Computed values

[DFT-PBEsol] (110) CsCl-type FeCo surface, d_slab = 11.9 Å: WF = 4.96 eV
[DFT-r2SCAN] (100) tetragonal PtAl2 surface in #140, d_slab = 15.2 Å: WF = 4.20 eV
[DFT-PBEsol] (001) rock-salt TiN surface, d_slab = 8.5 Å: WF = 2.90 eV; vs measured: TiN (Fm-3m): work function 3.74 eV (approximate value)
[optB88-vdW] In in Im-3m, (110) surface, 8.1 Å film: WF = 4.10 eV; vs measured: In (I4/mmm): work function 4.12 eV
[DFT-PBE] ScSe, (110)-oriented slab, thickness ≈ 12 Å, P substituted for the outermost Se: WF = 3.72 eV
[r²SCAN+D4] InAlN2 in R-3m, (11-20) surface, 4.6 Å film: WF = 4.48 eV
[DFT-PBEsol] Co2CuAl, (001)-oriented slab, ≈8-Å-thick layer with the outermost Al substituted by Ti, indices in the ordered crystal's lattice basis: WF = 4.62 eV
[DFT-PBEsol] (100) orthorhombic Mg2Cu2SnSb surface in #31, d_slab = 8.7 Å: WF = 4.28 eV
[DFT-PBEsol] PdNi2 in C2/c, (001) surface, 6.3 Å film: WF = 5.18 eV
[DFT-PBEsol] MnP-type NiSi in Pnma, (001) surface, 11.2 Å film: WF = 4.53 eV; vs measured: NiSi (Pnma): work function 4.82 eV
[DFT-PBEsol] (100) orthorhombic Fe2AlB2 surface in #65, d_slab = 5.8 Å: WF = 4.83 eV
[WC] ZnO, (10-10)-oriented slab, thickness ≈ 11 Å, Cu substituted for the outermost Zn (remark: doubtful): WF = 6.25 eV
[DFT-PBEsol] ThSi2-type BaGe2 in I41/amd, (110) surface, 6.7 Å film: WF = 3.19 eV
[RPBE] hcp Gd in P63/mmc, (0001) surface, 8.5 Å film: WF = 3.32 eV; vs measured: work function 3.3 eV ((0001) face, 295 K, angle-resolved photoemission with synchrotron radiation)
[DFT-PBE] (010) monoclinic GeC5Si2 surface in #8, d_slab = 7.5 Å: WF = 4.98 eV
[DFT-PBEsol] (11-20) rhombohedral TiCrC2 surface in #166, d_slab = 5.9 Å (remark: doubtful): WF = 4.35 eV